DFT results

Crystal; Space group; Case; Functional; Remark; Result; experiment
HfBi2CaO6; R3; -; MACE-MPA-0 (machine-learned potential); -; "second-order elastic constant C44 32.51 GPa; VRH Poisson's ratio 0.341; longitudinal sound velocity v_l (polycrystalline) 3.952 km/s; transverse elastic wave velocity in the polycrystal 1.943 km/s; Debye temperature Θ_D from the average sound velocity 261.3 K"; -
FeTi2F9; P-3m1; -; CHGNet 0.3.0 (machine-learned potential); -; "second-order elastic constant C44 35.40 GPa; VRH Poisson's ratio 0.374; longitudinal sound velocity v_l (polycrystalline) 6.166 km/s; transverse elastic wave velocity in the polycrystal 2.769 km/s; Debye temperature Θ_D from the average sound velocity 371.6 K"; -
VAlMg2O6; R3; -; SevenNet-l3i5 (machine-learned potential); -; "second-order elastic constant C44 59.72 GPa; VRH Poisson's ratio 0.299; longitudinal sound velocity v_l (polycrystalline) 8.219 km/s; transverse elastic wave velocity in the polycrystal 4.401 km/s; Debye temperature Θ_D from the average sound velocity 678.5 K"; -
CdK2GeTe4; I-42m; -; MACE-MPA-0 (machine-learned potential); -; "second-order elastic constant C44 3.61 GPa; VRH Poisson's ratio 0.315; longitudinal sound velocity v_l (polycrystalline) 2.281 km/s; transverse elastic wave velocity in the polycrystal 1.185 km/s; Debye temperature Θ_D from the average sound velocity 119.8 K"; -
AcLi2NaSb2; P-3m1; -; PET-OMat-S (machine-learned potential); -; "second-order elastic constant C44 30.41 GPa; VRH Poisson's ratio 0.187; longitudinal sound velocity v_l (polycrystalline) 3.725 km/s; transverse elastic wave velocity in the polycrystal 2.311 km/s; Debye temperature Θ_D from the average sound velocity 255.8 K"; -
NiRh4; R-3m; -; PET-OMat-S (machine-learned potential); -; "second-order elastic constant C44 116.3 GPa; VRH Poisson's ratio 0.265; longitudinal sound velocity v_l (polycrystalline) 5.912 km/s; transverse elastic wave velocity in the polycrystal 3.341 km/s; Debye temperature Θ_D from the average sound velocity 464.6 K"; -
AlZnAg2Sc4; R-3m; -; HSE03; doubtful: differences from other cells or methods may come from unequal k-meshes, smearings or other settings; second-order elastic constant C44 31.77 GPa; -
Co3Ag2Cu2; I4mm; -; EAM (force field); -; "second-order elastic constant C44 65.45 GPa; VRH Poisson's ratio 0.357; longitudinal sound velocity v_l (polycrystalline) 4.523 km/s; transverse elastic wave velocity in the polycrystal 2.133 km/s; Debye temperature Θ_D from the average sound velocity 301.3 K"; -
SnCuNi2; P4/mmm; at the lattice parameters of Pd2CuSn; PET-OMat-S (machine-learned potential); -; "second-order elastic constant C44 29.35 GPa; VRH Poisson's ratio 0.269; longitudinal sound velocity v_l (polycrystalline) 3.433 km/s; transverse elastic wave velocity in the polycrystal 1.930 km/s; Debye temperature Θ_D from the average sound velocity 254.9 K"; -
CoLa2PbSrTe2O12; R3; -; MACE-MPA-0 (machine-learned potential); -; "second-order elastic constant C44 41.57 GPa; VRH Poisson's ratio 0.320; longitudinal sound velocity v_l (polycrystalline) 4.745 km/s; transverse elastic wave velocity in the polycrystal 2.442 km/s; Debye temperature Θ_D from the average sound velocity 340.4 K"; -
wurtzite InSb; P6_3mc; -; r2SCAN; -; "second-order elastic constant C44 17.79 GPa; VRH Poisson's ratio 0.282; empirically predicted hardness H_V 3.316 GPa; longitudinal sound velocity v_l (polycrystalline) 3.601 km/s; transverse elastic wave velocity in the polycrystal 1.984 km/s; Debye temperature Θ_D from the average sound velocity 200.9 K"; "InSb (F-43m): Poisson's ratio = 0.298 (isotropic average of measured elastic constants), longitudinal speed of sound = 3.59 km/s (293 K), transverse speed of sound = 1.91 km/s (293 K); InSb (zincblende, F-43m): Knoop hardness = 223 kgf/mm² (300 K), Debye temperature = 200 K (from elastic constants)"
InAl3P3As; P3m1; -; MACE-MPA-0 (machine-learned potential); -; "second-order elastic constant C44 31.12 GPa; VRH Poisson's ratio 0.304; empirically predicted hardness H_V 5.571 GPa; longitudinal sound velocity v_l (polycrystalline) 6.282 km/s; transverse elastic wave velocity in the polycrystal 3.337 km/s; Debye temperature Θ_D from the average sound velocity 391.6 K"; -
Pd3CoY2; R-3m; -; MACE-MPA-0 (machine-learned potential); -; "second-order elastic constant C44 36.19 GPa; VRH Poisson's ratio 0.326; longitudinal sound velocity v_l (polycrystalline) 4.487 km/s; transverse elastic wave velocity in the polycrystal 2.281 km/s; Debye temperature Θ_D from the average sound velocity 287.6 K"; -
Ca5Ag4Al; P4/mmm; -; r2SCAN; -; "second-order elastic constant C44 26.06 GPa; VRH Poisson's ratio 0.288; longitudinal sound velocity v_l (polycrystalline) 3.930 km/s; transverse elastic wave velocity in the polycrystal 2.143 km/s; Debye temperature Θ_D from the average sound velocity 242.8 K"; -
Sn2CoFeLa6; I4mm; -; SevenNet-l3i5 (machine-learned potential); doubtful; "second-order elastic constant C44 10.95 GPa; VRH Poisson's ratio 0.398; longitudinal sound velocity v_l (polycrystalline) 3.353 km/s; transverse elastic wave velocity in the polycrystal 1.378 km/s; Debye temperature Θ_D from the average sound velocity 147.6 K"; -
CaSrSb; I4/mmm; -; PET-MAD-S 1.6 (machine-learned potential); -; "second-order elastic constant C44 24.82 GPa; VRH Poisson's ratio 0.205; longitudinal sound velocity v_l (polycrystalline) 4.204 km/s; transverse elastic wave velocity in the polycrystal 2.561 km/s; Debye temperature Θ_D from the average sound velocity 259.6 K"; -
Y2Ag5Si2; P4/mmm; -; SevenNet-l3i5 (machine-learned potential); -; "second-order elastic constant C44 21.06 GPa; VRH Poisson's ratio 0.373; longitudinal sound velocity v_l (polycrystalline) 3.958 km/s; transverse elastic wave velocity in the polycrystal 1.779 km/s; Debye temperature Θ_D from the average sound velocity 221.1 K"; -
CdPd3; Pm-3m; -; BEEF-vdW; -; "second-order elastic constant C44 55.06 GPa; VRH Poisson's ratio 0.381; longitudinal sound velocity v_l (polycrystalline) 3.904 km/s; transverse elastic wave velocity in the polycrystal 1.713 km/s; Debye temperature Θ_D from the average sound velocity 224.5 K"; -
AlInPSb; P3m1; -; SevenNet-l3i5 (machine-learned potential); -; "second-order elastic constant C44 21.00 GPa; VRH Poisson's ratio 0.287; empirically predicted hardness H_V 3.672 GPa; longitudinal sound velocity v_l (polycrystalline) 4.362 km/s; transverse elastic wave velocity in the polycrystal 2.382 km/s; Debye temperature Θ_D from the average sound velocity 258.9 K"; -
Mg3IrAu2; P4/mmm; -; PET-OMat-S (machine-learned potential); -; "second-order elastic constant C44 58.15 GPa; VRH Poisson's ratio 0.302; longitudinal sound velocity v_l (polycrystalline) 3.753 km/s; transverse elastic wave velocity in the polycrystal 1.998 km/s; Debye temperature Θ_D from the average sound velocity 258.6 K"; -
CuTlSe; P6_3/mmc; -; WC; doubtful: differences from other cells or methods may come from unequal k-meshes, smearings or other settings; second-order elastic constant C44 19.20 GPa; -
Cu3FeTi4; P4/mmm; -; SevenNet-0 (machine-learned potential); doubtful: it relaxed to a cell whose proportions differ from the given one's by over 8%; "second-order elastic constant C44 30.24 GPa; VRH Poisson's ratio 0.408; longitudinal sound velocity v_l (polycrystalline) 4.728 km/s; transverse elastic wave velocity in the polycrystal 1.859 km/s; Debye temperature Θ_D from the average sound velocity 258.9 K"; -
NiPdScMg; F-43m; -; PBEsol; -; "second-order elastic constant C44 53.89 GPa; VRH Poisson's ratio 0.358; longitudinal sound velocity v_l (polycrystalline) 5.029 km/s; transverse elastic wave velocity in the polycrystal 2.367 km/s; Debye temperature Θ_D from the average sound velocity 317.7 K"; -
Mg5CdSe6; P3m1; -; PET-OMat-S (machine-learned potential); -; "second-order elastic constant C44 13.78 GPa; VRH Poisson's ratio 0.344; longitudinal sound velocity v_l (polycrystalline) 4.297 km/s; transverse elastic wave velocity in the polycrystal 2.096 km/s; Debye temperature Θ_D from the average sound velocity 232.4 K"; -